DFT results

PBEsol run on In6WO12 (space group R-3), +4.5% biaxial strain in the (0001) plane, other dimensions held finished: mh* (harmonic average over directions) = 3.983 m_0, mean in-plane stress σ∥ (positive = tensile) = 12.59 GPa
TPSS run on ordered In0.25Ga0.75N (space group P3m1) finished: mh* (harmonic average over directions) = 0.315 m_0
WC run on ordered Sc0.75In0.25N (space group R-3m), +0.8% [0001] uniaxial strain finished: mh* (harmonic average over directions) = 0.399 m_0
GFN1-xTB (tight binding) run on ordered W0.75Mo0.25S2 (space group Imm2), under uniaxial strain of -3% in the [100] direction, other dimensions fixed finished: mh* (harmonic average over directions) = 0.775 m_0, energy difference ΔE with respect to the unstrained lattice = 10.03 meV per atom, σ_uniaxial (tensile > 0) = -6.538 GPa
LDA run on ordered Cd0.5Zn0.5Te (space group P-4m2) finished: mh* (harmonic average over directions) = 0.112 m_0
r2SCAN run on KCNS (space group Pbcm) (remark: doubtful) finished: mh* (harmonic average over directions) = 1.477 m_0
r2SCAN+D3(BJ) run on ordered Zr0.5Ti0.5Cl4 (space group P2), +1.5% biaxial (001) strain at constant perpendicular cell length (remark: doubtful) finished: mh* (harmonic average over directions) = 2.008 m_0
PBE run on Cd4P6ICl (space group C2), +1.6% biaxial (010) strain at constant perpendicular cell length finished: mh* (harmonic average over directions) = 0.546 m_0, energy difference ΔE with respect to the unstrained lattice = 3.011 meV per atom, mean in-plane stress σ∥ (positive = tensile) = 1.438 GPa
PBEsol run on GeSi2N4 (space group R3m), P = 4 GPa finished: mh* (harmonic average over directions) = 0.837 m_0
PBEsol run on ordered In0.25Al0.75N (space group Pm), +4.5% equibiaxial strain in (001) finished: mh* (harmonic average over directions) = 2.797 m_0
r2SCAN run on calcite-type indium borate, -3% equibiaxial strain in (10-10) finished: mh* (harmonic average over directions) = 1.398 m_0, energy difference ΔE with respect to the unstrained lattice = 17.28 meV per atom, mean in-plane stress σ∥ (positive = tensile) = -8.650 GPa
PW91 run on Hf2TiO6 (space group P-3m1), constrained to the Hf2ZrO6 lattice finished: mh* (harmonic average over directions) = 0.708 m_0
PBE run on YBi2FeO6 (space group R3) finished: mh* (harmonic average over directions) = 3.295 m_0, highest spin magnetic moment among all atomic sites = 3.955 μ_B
GFN1-xTB (tight binding) run on 27R-SiC (space group R3m), -1.6% uniaxial strain along [1-100] finished: mh* (harmonic average over directions) = 1.053 m_0; vs expt.: unstrained SiC (phase not stated): hole mass 1 m_e (mean value)
r2SCAN run on Pb2AlNbO6 (space group Pmm2) finished: mh* (harmonic average over directions) = 0.514 m_0
GLLB-SC run on MgCdSSe (space group R3m) finished: mh* (harmonic average over directions) = 0.508 m_0
rev-vdW-DF2 run on 2H-WSe2 (space group P63/mmc) finished: mh* (harmonic average over directions) = 0.899 m_0; vs expt.: WSe2 (1H monolayer, P63/mmc): hole mass 0.4 m_e (monolayer, doped, scanning SET compressibility)
revPBE run on matlockite (PbFCl), P = 6 GPa finished: mh* (harmonic average over directions) = 0.844 m_0
r2SCAN run on ZnTe (space group P63mc) finished: mh* (harmonic average over directions) = 0.248 m_0; vs expt.: ZnTe (F-43m): hole mass 0.65 m_e (298 K)
BLYP run on NaLiBa2As2 (space group P-62m) finished: mh* (harmonic average over directions) = 0.281 m_0
PBE run on KO3Cl (space group Pnma), +4.5% [001]/[100] shear strain (remark: doubtful) finished: mh* (harmonic average over directions) = 7.579 m_0
GLLB-SC run on ordered Ge1.5Si1.5N4 (space group C2), constrained to the Zr3Si3N8 lattice (remark: doubtful) finished: mh* (harmonic average over directions) = 1.582 m_0
r2SCAN run on lead metaniobate (PbNb2O6) (space group R3), +1% equibiaxial strain in (0001) finished: mh* (harmonic average over directions) = 2.365 m_0, energy difference ΔE with respect to the unstrained lattice = 1.384 meV per atom, mean in-plane stress σ∥ (positive = tensile) = 1.948 GPa
GLLB-SC run on YSc2N3 (space group C2/m) finished: mh* (harmonic average over directions) = 0.439 m_0